r²SCAN run on Zn6VO16P3 (P1) finished: atomic volume = 12.9 Å^3/atom
HSE06+D3 run on CdBa2As2 (Cmc2_1) finished: atomic volume = 30.8 Å^3/atom [measured: volume 32.18 Å³/atom (150 K, diffraction)]
r²SCAN run on PbBe2SiP4 (I-4) finished: atomic volume = 18.7 Å^3/atom
r2SCAN+rVV10 run on Mg2BaS3 (C2/m) finished: atomic volume = 22.2 Å^3/atom
GGA-PBEsol run on ZnBa2TeO6 (Fm-3m) finished: atomic volume = 13.3 Å^3/atom
r²SCAN run on Al3Pd2La (P6/mmm) finished: atomic volume = 18.6 Å^3/atom [measured: volume 18.51 Å³/atom (diffraction)]
r²SCAN run on MoNb15B16 (Cmm2) finished: atomic volume = 11.3 Å^3/atom
r2SCAN+rVV10 run on VScSi (Immm) finished: atomic volume = 16.7 Å^3/atom
r²SCAN run on ZrTiC2 (R-3m) finished: atomic volume = 11.6 Å^3/atom
r²SCAN run on Sr3Mg2In9 (Immm) finished: atomic volume = 27.6 Å^3/atom
r²SCAN run on CrMgO4 (Cmcm) finished: atomic volume = 12.0 Å^3/atom [measured: volume 11.78 Å³/atom (diffraction)]
r²SCAN run on MgLaSrSbO6 (Pc) finished: atomic volume = 12.7 Å^3/atom
r²SCAN run on TiGa4O8 (Cmc2_1), ISPIN = 1 finished: atomic volume = 10.3 Å^3/atom
r²SCAN run on orthorhombic InSmO3 finished: atomic volume = 13.4 Å^3/atom
r²SCAN run on ThSmN2 (R-3m) finished: atomic volume = 16.8 Å^3/atom
r2SCAN+rVV10 run on tetragonal FeS finished: atomic volume = 18.4 Å^3/atom [measured: volume 16.98 Å³/atom (diffraction)]